At the GGA-PBE level, HgZn3Se4 [P3m1] (remark: without LO-TO splitting) shows a highest Γ-point phonon frequency of 220 1/cm.
According to PBE+D3(BJ), In6SbAs5 [P3m1] has a volume per atom of 29.8 Å^3/atom.
At the GGA-PBEsol level, Fe₇Pt₈Ni [Cmmm] shows a volume per atom of 13.3 Å^3/atom.
According to GW (G0W0@PBE), 2H-tungsten ditelluride has a theoretical direct band gap of 1.449 eV.
According to PET-OMat-S (machine-learned potential), MnFeCoNi9 [Amm2] has a modulus of rigidity (Hill average) of 91.74 GPa and an E_Hill of 234.7 GPa.
As measured, CsPbI3 (Pnma) has a volume of 44.51 Å³/atom (295 K, diffraction). According to r2SCAN+rVV10, alpha-CsPbI3 [Pm-3m] has a volume per atom of 49.8 Å^3/atom.
At the MACE-MPA-0+D3(BJ) (machine-learned potential) level, W₂S₃Te [Imm2] shows a modulus of rigidity (Hill average) of 31.60 GPa, an E_Hill of 80.21 GPa and a ν_H of 0.269.
At the GGA-PBE level, Zn4SSe2Te [P3m1] shows a volume per atom of 24.1 Å^3/atom.
Measurements on ZrF4 (C2/c) find a formation enthalpy of -1911 kJ/mol (298 K, fluorine bomb calorimetry). At the rev-vdW-DF2 level, ZrF4 [P2/c] (remark: doubtful: it relaxed to a cell whose proportions differ from the given one's by over 8%) shows an enthalpy of formation of -3.78 eV per atom.
Measurements on unstrained CuSe (P63/mmc) find a volume of 19.31 Å³/atom (diffraction). According to MACE-MPA-0 (machine-learned potential), hexagonal copper(II) selenide (+1.5% isotropic strain within the (0001) plane) has a volume per atom of 21.0 Å^3/atom.
At the GGA-PBEsol level, GaAl [Pm-3m] shows a density ρ of 4.628 g/cm3, an average distance from each atom to its closest neighbor of 2.825 Å, an a-axis length of 3.262 Å and a min. NN distance for Ga of 2.825 Å.
At the PET-MAD-S 1.6 (machine-learned potential) level, HfScW₂Mo₂ [Imm2] shows an enthalpy of formation of -0.09 eV per atom.
At the GGA-PBE level, Cr₂Tl [I4/mmm] shows a density of states within about 0.2 eV of the Fermi energy of 0.969 states/eV per atom and a mean Fermi velocity ⟨v_F⟩ of 2.901 10⁵ m/s.
At the vdW-DF-C09 level, NaAg₄Sb₂ [R3̄m] (remark: doubtful: it includes the strain energy of another functional's geometry) shows an enthalpy of formation of -0.04 eV per atom.
At the rev-vdW-DF2 level, SnGeSeTe [Pmn2₁] (ε = +2% along [001], all other strain components zero) shows a ΔE vs. the undeformed cell of 1.100 meV per atom and a uniaxial stress (+ tensile, − compressive) of 0.693 GPa.
At the r²SCAN level, Ti₂HfMoC₄ [C2/m] (+1.2% uniaxial strain parallel to [010]) shows a density of states within about 0.2 eV of the Fermi energy of 0.315 states/eV per atom, a ΔE vs. the undeformed cell of 2.178 meV per atom and a uniaxial stress (+ tensile, − compressive) of 5.620 GPa.
At the GGA-PBEsol level, Ti₂ZrMoC₄ [C2/m] (+1.5% isotropic strain within the (001) plane) shows a volume per atom of 10.8 Å^3/atom.
According to GGA-PBE, strontium aluminum tantalate (Sr₂AlTaO₆) [P4/mmm] ((001) biaxial strain, ε_∥ = +1.5%, ε_⊥ = 0) (remark: doubtful) has a m_h* (harmonic average over directions) of 1.441 m₀.
According to r²SCAN, Sr₂Ti₂Sb₂OF₂ [I4/mmm] has an enthalpy of formation of -2.48 eV per atom.
At the r²SCAN level, HfRhGe [P6̄2m] (-2% isotropic strain within the (0001) plane) shows a volume per atom of 15.9 Å^3/atom.
At the revTPSS level, GaAlBP3 [C2221] (+4.5% shear strain between [010] and [001]) shows a theoretical direct band gap of 1.331 eV.
According to HSE06@PBE, SiSbAsO7 [P63] (+0.8% biaxial strain in the (11-20) plane) has a theoretical band gap of 3.79 eV.
According to GFN1-xTB (tight binding), WMoS3Se [P3m1] (-2.25% biaxial strain in the (0001) plane) (remark: doubtful: it relaxed to a cell whose proportions differ from the given one's by over 8%) has a volume per atom of 17.0 Å^3/atom.
According to rVV10, Sn₄SSe₃ [Pm] (fixed Ge₄SSe₃ cell) has an average distance from each atom to its closest neighbor of 2.715 Å and an average of the 3 shortest interatomic distances from the Sn site of 2.736 Å.